First-principles data

SiP in R-3m, at 4.5 GPa by HSE06+D3(BJ) → calculated band gap Eg 0.00 eV [observed: SiP (Cmc21) at ambient pressure: band gap = 1.71 eV]
AlGa₃N₃Sb in Cm, monoclinic, (001)-plane biaxial strain: +1.2% by DFT (r2SCAN) → frequency of the lowest Γ-point optical mode (negative values denote imaginary frequencies) 114.0 cm⁻¹
AgLaSi in I4₁md, tetragonal by hybrid DFT (HSE06) → D(E) averaged from about 0.2 eV below to about 0.2 eV above EF 0.524 states/eV per atom
Bi₂GeTe₄ in R3̄m, rhombohedral, uniaxial strain ε = -0.5% along [0001] by r²SCAN+rVV10 → frequency of the lowest Γ-point optical mode (negative values denote imaginary frequencies) 29.57 cm⁻¹